First-principles data

compound	space group	system	theory	remark	result	lab value
CsRb2IrO4	I-4m2	N atom occupying an O lattice site, 1 in 16	DFT (LDA)	doubtful: it includes the strain energy of another functional's geometry	ΔE_sub 2.97 eV	-
In8Te5SeS2	-	sheet	PET-MAD-S 1.6 (machine-learned potential)	-	E_form -0.53 eV/atom	-
Ga2BN3 (1 0 0) surface	Imm2	5.9 Å film	DFT (r2SCAN)	-	VBM depth below vacuum 5.62 eV	-
IrPdZnSn	I-4m2	-	DFT (r2SCAN)	-	lattice parameter a 4.156 angstrom; lattice constant c 7.202 angstrom; density 12.89 g/cm^3; avg. NN distance r_NN 2.750 angstrom; smallest interatomic separation 2.750 angstrom	-
Hf6GaP2 (10-10) surface	P-62m	6.2 Å film	DFT (PBEsol)	-	electron work function 3.88 eV	-
Zn3S2Te	P3m1	-	hybrid DFT (HSE06)	-	lattice parameter a 4.009 angstrom; lattice constant c 9.838 angstrom; density 4.705 g/cm^3; avg. NN distance r_NN 2.392 angstrom; smallest interatomic separation 2.331 angstrom	-
Y3Pd12Ag	P4/mmm	neutral Y vacancy (site 1 of 2), 32-atom cell, from the pure elements	DFT (PBEsol)	-	defect formation enthalpy ΔH_f 5.46 eV	-
Cs2PdAuO4	Amm2	-	DFT (PBEsol)	-	density of states N(E) averaged over approximately E_F ± 0.4 eV 0.555 states/eV per atom	-
PdAu7	Fm-3m	-	MACE-MPA-0 (machine-learned potential)	-	E_form -0.04 eV/atom	-
MgAc2O4	I4/mmm	neutral Mg vacancy, 35-atom cell	DFT (r2SCAN)	-	maximum host-atom displacement Δr_max 0.173 angstrom	-
Ba7Sr4Ca	P-3m1	La substituting for Sr (site 1 of 2), 1 in 16	DFT (PBEsol)	doubtful: the moment doesn't fit the electron count, so bands are partly filled on this k-mesh	cell spin magnetic moment 1.112 Bohr magnetons; largest single-site spin moment (m_max) 0.041 Bohr magnetons	-
ThTlTe2Cl	P-1	S atom occupying a Cl lattice site, 1 in 6	DFT (r2SCAN)	-	lattice parameter a 4.527 angstrom; length of lattice vector b 9.340 angstrom; lattice constant c 9.548 angstrom; mean shortest interatomic distance from the doping site 2.530 angstrom; change in average atomic volume -0.684 %	-
Mg5TiIr6	Immm	(001) surface, 19.5 Å film	hybrid DFT (HSE06)	-	density of states N(E) averaged over approximately E_F ± 0.2 eV 0.292 states/eV per atom	-
double perovskite La2ZnIrO6	-	-	vdW-DF-C09	-	density of states N(E) averaged over approximately E_F ± 0.4 eV 0.529 states/eV per atom; degree of spin polarisation around E_F -26.96 %; largest single-site spin moment (m_max) 0.510 Bohr magnetons	ordered moment 0.87 μB (monoclinic double perovskite, for Ir, 1.8 K, neutron powder diffraction)
Zn2PN3	Cmc21	Sb atom occupying a N lattice site (next to 1 P), 1 in 18	hybrid DFT (HSE06)	-	ΔE_sub 5.82 eV	-
γ′-Ni3Al	-	Sb atom occupying an Al lattice site, 1 in 8	DFT (PBEsol)	-	lattice parameter a 3.540 angstrom; average distance from the dopant site to its 12 nearest neighbors 2.551 angstrom; change in average atomic volume 1.773 %	-
RhPdAs	P4/nmm	-	DFT (PBEsol)	-	lowest zone-centre optic mode frequency (negative when imaginary) 61.61 cm^-1	-
Y3Ag2Al7	C2/m	Pb atom occupying an Al lattice site (6-fold site), 1 in 21	GAM	-	density of states N(E) averaged over approximately E_F ± 0.4 eV 0.351 states/eV per atom	-
CaInO2Cl	C2/m	neutral In vacancy, 30-atom cell	r2SCAN+rVV10	-	cell spin magnetic moment 3 Bohr magnetons; largest single-site spin moment (m_max) 0.830 Bohr magnetons	-
InAl2NP2	Imm2	-	hybrid DFT (HSE06)	-	computed largest gap near E_F 1.731 eV; computed ε(lowest unoccupied) − ε(highest occupied) 1.731 eV	-
ZrCo2P2 (1 0 0) surface	I4/mmm	7.3 Å film	DFT (LDA)	-	magnetization M 0.00 μ_B/atom	-
MnTiF6	Fm-3m	(001) surface, 15.8 Å film	HISS	doubtful: it includes the strain energy of another functional's geometry	surface energy σ 0.28 J/m²	-
HfZr2Cu (1 1 0) surface	P4/mmm	4.4 Å film	DFT (PBEsol)	-	surface energy σ 1.71 J/m²	-
TaAu5	C2/m	-	r2SCAN+D3(BJ)-ATM	-	density of states N(E) averaged over approximately E_F ± 0.2 eV 0.426 states/eV per atom	-